Calculated properties

When TaNi3 [Pmmn] (-3.6% uniaxial strain along [010]) is calculated with EAM (force field), the cell volume per atom is 11.8 Å³ per atom. When unstrained TaNi3 (Pmmn) is measured, the volume is 12.34 Å³/atom (diffraction).